DFT results

Task: estimate the PBE result for Al₅Ag (C2/m, no. 12).
Answer: density ρ 4.015 g/cc, avg. NN distance rNN 2.823 Å, a-axis length 14.95 Å, lattice constant b 2.922 Å, lattice constant c 4.861 Å and β angle of the conventional unit cell 109.0 °

Task: estimate the PBEsol result for BAlP₂ (R3m, no. 160).
Answer: density ρ 2.615 g/cc, avg. NN distance rNN 2.076 Å, a-axis length 3.506 Å, lattice constant c 17.86 Å and mean bond length between the B site and its 4 nearest neighbours 2.075 Å

Measurements on CoAs (orthorhombic, Pnma) find a density of 8.22 g/cm³ (298 K).
Q: What does PBEsol give for NiAs-type cobalt arsenide?
A: The density ρ is 8.375 g/cc, the avg. NN distance rNN is 2.379 Å, the a-axis length is 3.519 Å, the lattice constant c is 4.948 Å and the mean bond length between the Co site and its 8 nearest neighbours is 2.403 Å.

Q: What does PBE give for Sc2Li2Sn (P4/mbm)?
A: The density ρ is 3.658 g/cc, the avg. NN distance rNN is 2.639 Å, the a-axis length is 6.722 Å, the lattice constant c is 4.471 Å and the mean bond length between the Li site and its 9 nearest neighbours is 2.864 Å.

Task: estimate the PBEsol result for In₃Sc₂YN₆ (Imm2, no. 44).
Answer: density ρ 6.760 g/cc, avg. NN distance rNN 2.266 Å, a-axis length 4.640 Å, lattice constant b 4.648 Å and lattice constant c 27.67 Å

Q: What does rVV10 give for ScNbZr2Cl6 (Amm2) (at 1.5 GPa)?
A: The density ρ is 4.088 g/cc, the avg. NN distance rNN is 2.590 Å and the average distance from the Cl site to the atoms in its nearest-neighbour shell is 2.968 Å.

Q: What does r²SCAN give for GaAl₂InAs₃Sb (P1, no. 1) (P1 configuration, 58% heteroatomic pairs)?
A: The density ρ is 4.720 g/cc, the avg. NN distance rNN is 2.499 Å, the a-axis length is 7.235 Å, the lattice constant b is 8.340 Å and the lattice constant c is 8.348 Å.

Q: What does PBE give for MoAs (P63/mmc)?
A: The density ρ is 8.670 g/cc, the avg. NN distance rNN is 2.565 Å, the a-axis length is 3.346 Å, the lattice constant c is 6.749 Å and the mean bond length between the As site and its 6 nearest neighbours is 2.565 Å.

Q: What does PBEsol give for LiSbSe₂ (R-3m, no. 166)?
A: The density ρ is 5.315 g/cc, the avg. NN distance rNN is 2.798 Å, the a-axis length is 4.006 Å, the lattice constant c is 19.33 Å and the mean bond length between the Li site and its 6 nearest neighbours is 2.776 Å.

In the lab, Na2O (Fm-3m) shows a density of 2.395 g/cm³.
Q: What does PBE give for Na2O (Pn-3m)?
A: The density ρ is 1.571 g/cc, the avg. NN distance rNN is 2.199 Å, the a-axis length is 5.079 Å and the mean bond length between the Na site and its 2 nearest neighbours is 2.199 Å.

Q: What does PBEsol give for GaInAsP (Pmm2, no. 25)?
A: The density ρ is 5.033 g/cc, the avg. NN distance rNN is 2.450 Å, the a-axis length is 4.051 Å, the lattice constant b is 4.079 Å, the lattice constant c is 5.799 Å and the mean bond length between the P site and its 4 nearest neighbours is 2.469 Å.

Q: What does PBEsol give for CoV2 (Fm-3m)?
A: The density ρ is 6.503 g/cc, the avg. NN distance rNN is 2.371 Å, the a-axis length is 5.477 Å and the mean bond length between the V site and its 4 nearest neighbours is 2.371 Å.

Task: estimate the PBE result for Ta₂CSi (R-3m, no. 166).
Answer: density ρ 11.78 g/cc, avg. NN distance rNN 2.329 Å, a-axis length 3.144 Å, lattice constant c 19.86 Å and mean bond length between the Ta site and its 3 nearest neighbours 2.178 Å

Task: estimate the PBE result for Mg3ZnO4 (Pm-3m) (+1% biaxial strain in the (001) plane).
Answer: density ρ 4.255 g/cc, avg. NN distance rNN 2.120 Å, shortest center-to-vertex distance in the O coordination polyhedron 2.120 Å, d_max from O to its first coordination shell 2.158 Å and ε⊥ (normal to the (001) plane) -0.778 %

As measured, unstrained NaI (Fm-3m) has a density of 3.7 g/cm³ (293 K).
Q: What does PBEsol give for sodium iodide (NaI) (Fm-3m, no. 225) (-1.2% (001) biaxial strain)?
A: The density ρ is 3.885 g/cc, the avg. NN distance rNN is 3.158 Å, the shortest center-to-vertex distance in the I coordination polyhedron is 3.158 Å, the d_max from I to its first coordination shell is 3.212 Å and the ε⊥ (normal to the (001) plane) is 0.501 %.

Q: What does PBE give for SnNaFBr₂ (P4/mmm, no. 123)?
A: The density ρ is 3.327 g/cc, the avg. NN distance rNN is 2.842 Å, the a-axis length is 5.936 Å, the lattice constant c is 4.540 Å and the mean bond length between the F site and its 2 nearest neighbours is 2.270 Å.

Experimentally, Ag (Fm-3m) has a density of 10.5 g/cm³ (bulk).
Q: What does PBE give for elemental silver (Ag) (Im-3m, no. 229)?
A: The density ρ is 9.958 g/cc, the avg. NN distance rNN is 2.859 Å, the a-axis length is 3.301 Å and the mean bond length between the Ag site and its 8 nearest neighbours is 2.859 Å.

Task: estimate the PBE result for Sn₃ZrO₈ (P2, no. 3).
Answer: density ρ 6.394 g/cc, avg. NN distance rNN 2.061 Å, a-axis length 4.872 Å, lattice constant b 5.801 Å, lattice constant c 5.288 Å and β angle of the conventional unit cell 91.04 °

Q: What does PBE give for AlGa₃P₂Sb₂ (Fmm2, no. 42)?
A: The density ρ is 4.468 g/cc, the avg. NN distance rNN is 2.491 Å, the a-axis length is 8.274 Å, the lattice constant b is 8.276 Å and the lattice constant c is 23.52 Å.

Task: estimate the r²SCAN result for LiPdGa2 (P4/mmm) (P4/mmm order with 67% unlike pairs).
Answer: density ρ 7.353 g/cc and avg. NN distance rNN 2.704 Å

Q: What does rev-vdW-DF2 give for NbSnSe2Te2 (P2/m)?
A: The density ρ is 6.263 g/cc, the avg. NN distance rNN is 2.718 Å, the a-axis length is 6.268 Å, the lattice constant b is 3.649 Å, the lattice constant c is 7.248 Å and the β angle of the conventional unit cell is 92.15 °.

Q: What does PBEsol give for ZnFe₃ (Pm-3m, no. 221)?
A: The density ρ is 8.460 g/cc, the avg. NN distance rNN is 2.528 Å, the a-axis length is 3.576 Å and the mean bond length between the Zn site and its 12 nearest neighbours is 2.528 Å.

Q: What does PBE+D3(BJ) give for TaSSe (P-6m2, no. 187)?
A: The density ρ is 8.249 g/cc, the avg. NN distance rNN is 2.532 Å, the a-axis length is 3.360 Å, the lattice constant c is 12.02 Å and the mean bond length between the Ta site and its 6 nearest neighbours is 2.532 Å.

Task: estimate the PBEsol result for Co₂RuTa (P4/mmm, no. 123).
Answer: density ρ 13.25 g/cc, avg. NN distance rNN 2.604 Å, a-axis length 3.696 Å, lattice constant c 3.668 Å and mean bond length between the Ru site and its 12 nearest neighbours 2.607 Å

Task: estimate the PBEsol result for ZrSiC₂ (R3m, no. 160).
Answer: density ρ 4.521 g/cc, avg. NN distance rNN 1.971 Å, a-axis length 3.287 Å, lattice constant c 16.88 Å and mean bond length between the Zr site and its 4 nearest neighbours 2.144 Å

Experiment gives MnP (Pnma) a density of 5.706 g/cm³ (X-ray) and a = 5.251, b = 3.167, c = 5.91 Å (single crystal, 298 K, single-crystal X-ray diffraction, on the paper's own axes).
Q: What does PBEsol give for manganese phosphide (MnP) (Pnma, no. 62)?
A: The density ρ is 6.444 g/cc, the avg. NN distance rNN is 2.238 Å, the a-axis length is 5.248 Å, the lattice constant b is 2.899 Å, the lattice constant c is 5.820 Å and the mean bond length between the Mn site and its 6 nearest neighbours is 2.283 Å.

Task: estimate the PBE result for Al₂ScLaO₆ (Imm2, no. 44).
Answer: density ρ 5.264 g/cc, avg. NN distance rNN 1.977 Å, a-axis length 5.347 Å, lattice constant b 7.487 Å, lattice constant c 5.260 Å and mean bond length between the Sc site and its 5 nearest neighbours 2.179 Å

Q: What does r²SCAN give for Pb2Hg3SeTe4 (Imm2)?
A: The density ρ is 7.219 g/cc, the avg. NN distance rNN is 2.825 Å, the a-axis length is 4.583 Å, the lattice constant b is 27.40 Å, the lattice constant c is 5.882 Å and the mean bond length between the Pb site and its 4 nearest neighbours is 3.195 Å.

Task: estimate the PBEsol result for In₂LiNaSe₄ (C222₁, no. 20).
Answer: density ρ 4.081 g/cc, avg. NN distance rNN 2.596 Å, a-axis length 9.879 Å, lattice constant b 10.38 Å, lattice constant c 9.134 Å and mean bond length between the In site and its 4 nearest neighbours 2.591 Å

Task: estimate the PBE result for Ru₂PbSrO₆ (I-42m, no. 121).
Answer: density ρ 7.875 g/cc, avg. NN distance rNN 2.120 Å, a-axis length 5.568 Å, lattice constant c 8.066 Å and mean bond length between the Pb site and its 4 nearest neighbours 2.560 Å

Q: What does PBEsol give for YGeSbTe₄ (I-4m2, no. 119)?
A: The density ρ is 6.032 g/cc, the avg. NN distance rNN is 2.999 Å, the a-axis length is 6.039 Å, the lattice constant c is 11.98 Å and the mean bond length between the Y site and its 6 nearest neighbours is 3.020 Å.

Task: estimate the PBEsol result for LiPbH3 (Pm-3m).
Answer: density ρ 6.894 g/cc, avg. NN distance rNN 2.025 Å, a-axis length 3.740 Å and mean bond length between the Pb site and its 12 nearest neighbours 2.645 Å